tetragonal Sr2TaSnO6 (P4/mmm, #123)
functional: rVV10
remark: doubtful: it includes the strain energy of another functional's geometry
ΔEf: -2.72 eV atom⁻¹

tetragonal EuNi4P2 (P42/mnm, #136)
functional: PBE+U
a: 7.274 angstrom
c-axis lattice parameter: 3.561 angstrom

monoclinic Bi3SbTe6 (Pm, #6), (001) biaxial strain, ε = +3%
functional: GFN1-xTB (tight binding)
strain energy Es: 9.772 meV per atom
average in-plane stress (σxx + σyy)/2 (tensile > 0): 1.696 GPa

NiSi2 (Fm-3m), -2.25% uniaxial strain along [110]
functional: GGA-PBE
remark: without LO-TO splitting
ω_max(Γ): 332 cm-1

hexagonal MoC (molybdenum monocarbide) (P63mc, #186)
functional: RPBE
near-Fermi-level density of states (DOS, window half-width ≈ 0.4 eV): 0.516 states/eV per atom

rhombohedral HgGeO3 (R32, #155), (0001) biaxial strain, ε = -2%
functional: PET-MAD-S 1.6 (machine-learned potential)
strain energy Es: 12.39 meV per atom
average in-plane stress (σxx + σyy)/2 (tensile > 0): -8.566 GPa

cubic Sr2MnReO6 (Fm-3m, #225)
functional: GGA-PBE
remark: doubtful
near-Fermi-level density of states (DOS, window half-width ≈ 0.2 eV): 0.349 states/eV per atom
spin polarization near the Fermi level: -11.90 %
maximum site-projected spin moment: 2.801 μB

monoclinic ordered GeS0.2Te0.8 (Cm, #8), (001) biaxial strain, ε = -1.2%
functional: GW (G₀W₀@PBE)
computed energy gap: 0.61 eV

cubic ordered In0.75Ga0.25As (P-43m, #215)
functional: r²SCAN
computed minimum direct energy gap: 0.217 eV
experiment: In0.75Ga0.25As (alloy, F-43m): band gap = 0.57 eV (13 K, photoluminescence)

monoclinic ordered Sn0.5Ge0.5C (Cm, #8)
functional: PET-MAD-S 1.6 (machine-learned potential)
cell volume per atom: 13.9 Å³/atom

cubic ordered Mg0.75Zn0.25O (P-43m, #215), (001) biaxial strain, ε = -0.5%
functional: GGA-PBE
density ρ: 3.442 g/cm³
mean nearest-neighbour distance: 1.990 angstrom
minimum first-shell coordination distance d_min of O: 1.986 angstrom
maximum distance from O to its first-shell neighbors: 2.017 angstrom
εzz (z normal to the (001) plane): 0.700 %

AuBSe2 (P3m1)
functional: PBE+D3(BJ)
cell volume per atom: 19.0 Å³/atom

orthorhombic LaYTe6 (Amm2, #38), (001) biaxial strain, ε = +2.4%
functional: PBE+D3(BJ)
a: 4.423 angstrom
unit cell dimension b: 4.421 angstrom
c-axis lattice parameter: 25.23 angstrom
density ρ: 6.687 g/cm³
mean nearest-neighbour distance: 3.168 angstrom
minimum first-shell coordination distance d_min of La: 3.268 angstrom

rhombohedral PtAu (R-3m, #166)
functional: RPBE
computed energy gap: 0.00 eV
experiment: Au0.5Pt0.5 (alloy): band gap = 0 eV (metallic, no gap)

monoclinic ordered Hf0.5Ti0.5Si0.5Ge0.5 (Pm, #6)
functional: GGA-PBEsol
density ρ: 8.380 g/cm³
mean nearest-neighbour distance: 2.561 angstrom
a: 5.152 angstrom
unit cell dimension b: 3.734 angstrom
c-axis lattice parameter: 6.740 angstrom
angle between the a and c axes of the conventional cell: 90.69 deg

cubic NbN (niobium nitride) (Fm-3m, #225)
functional: PW91
near-Fermi-level density of states (DOS, window half-width ≈ 0.2 eV): 0.437 states/eV per atom
mean Fermi velocity ⟨vF⟩: 8.895 10⁵ m/s